DFT results

## wurtzite SeZn in P63mc, No. 186
DFT (r2SCAN) results
volume: 23 Å³ per atom
measured: volume 22.39 Å³/atom (diffraction)

## cubic SrMoO3 in Pm-3m
DFT (r2SCAN) results
volume: 13 Å³ per atom